{"formula": "α-Mg2C3", "xc": "HISS", "calculated minimum direct energy gap [eV]": 3.889}
{"formula": "HfTiSe4(110) slab", "sg": "Imma", "case": "7.7 Å slab", "xc": "HISS", "calculated minimum direct energy gap [eV]": 1.137}
{"formula": "BaRh2Sb(11-20) slab", "sg": "R-3m", "case": "9.0 Å slab", "xc": "DFT-HSE06", "remark": "doubtful", "calculated minimum direct energy gap [eV]": 0.543}
{"formula": "plumboselite (Pb3SeO5)", "sg": "Cmc21", "xc": "DFT (LDA)", "calculated minimum direct energy gap [eV]": 2.503}
{"formula": "Cs4KAu5(110) slab", "sg": "P4/mmm", "case": "5.9 Å slab", "xc": "DFT-r2SCAN", "calculated minimum direct energy gap [eV]": 1.784}
{"formula": "NaAuSe2(100) slab", "sg": "P21/c", "case": "13.6 Å slab", "xc": "HSE12s+SOC", "calculated minimum direct energy gap [eV]": 1.528}
{"formula": "AgIn2SbTe2(100) slab", "sg": "Cmc21", "case": "13.7 Å slab", "xc": "DFT-PBEsol", "calculated minimum direct energy gap [eV]": 0.337}
{"formula": "RbLiSnF6", "sg": "P312", "xc": "DFT-PBEsol", "calculated minimum direct energy gap [eV]": 5.627}
{"formula": "CdCl2", "sg": "R-3m", "case": "sheet, number of layers: 5", "xc": "HSE06@PBE", "calculated minimum direct energy gap [eV]": 4.938, "experiment": "bulk CdCl2 (R-3m): band gap 6.4 eV (single crystal, near-normal-incidence reflectance)"}
{"formula": "In5Cl3I2", "sg": "C2/m", "xc": "HSE03", "calculated minimum direct energy gap [eV]": 1.811}
{"formula": "Cd2HgS2Te", "sg": "I-4m2", "xc": "r²SCAN+D4", "calculated minimum direct energy gap [eV]": 0.560}
{"formula": "Pb2SeTe", "sg": "Pmn21", "case": "(100) surface, 9.1 Å film", "xc": "DFT-HSE06", "calculated minimum direct energy gap [eV]": 1.426, "experiment": "bulk PbSe0.5Te0.5 (alloy, Fm-3m): band gap 0.3 eV (300 K, optical gap)"}